Simulation summary

According to BEEF-vdW, cerium tritelluride in Cmcm (remark: in its own antiferromagnetic order) has a net moment of 0.00 μB per atom.
Experimentally, CrTe2 (P-3m1) has a saturation moment per atom of 0.7 μB (magnetisation). According to rVV10, 1T-chromium ditelluride in P-3m1 has a net moment of 0.82 μB per atom.
In the lab, MnNiSb (F-43m) shows a Debye temperature of 312 K (bulk value, inelastic neutron scattering). According to AM05, half-Heusler MnNiSb in F-43m has a longitudinal speed of sound of 5.04 km/s, a transverse speed of sound of 2.65 km/s and a Debye temperature of 347 K.
Measurements on C (Fd-3m) find a volume of 5.67 Å³/atom (293 K, diffraction). According to PBE0, diamond (carbon) has a volume of 5.6 Å³ per atom.
At the revPBE+D3 level, Al2W3O12 in Pbcn (remark: D3 may have made this false) shows a highest phonon at Γ with LO-TO splitting of 1031 cm⁻¹.
Experiment gives AgGaS2 (I-42d) a highest zone-centre phonon of 368 cm⁻¹ (a transverse E mode). According to r2SCAN-L, chalcopyrite AgGaS2 in I-42d (remark: without LO-TO splitting) has a top optical phonon of 352 cm⁻¹.
Experiment gives Zr3N4 (I-43d) a band gap of 1.6 eV (cubic (c-Zr3N4)). At the QSGW with the vertex level, c-zirconium(IV) nitride in I-43d (on the r2SCAN structure) shows a calculated band gap of 1.85 eV.
When Au2 Ti1 (I4/mmm) is measured, a = 3.419 Å. According to HSE06 hybrid DFT, Au2 Ti1 in I4/mmm has a lattice constant a of 3.439 Å and a lattice constant c of 8.684 Å.
At the r2SCAN+D4 level, AlB2-type chromium diboride (remark: in its own antiferromagnetic order) shows a net moment of 0.00 μB per atom.
Experimentally, RbAuCl4 (C2/c) has a formation enthalpy of -614 kJ/mol (isoperibol solution calorimetry). According to r2SCAN meta-GGA, rubidium tetrachloroaurate in C2/c has an energy of formation of -1.12 eV per atom.
At the HSE06+D3 level, barium titanium germanate in Cmm2 shows a calculated least direct gap of 5.77 eV.
According to HSE06 hybrid DFT, willemite-type zinc germanate has an energy of formation of -1.67 eV per atom.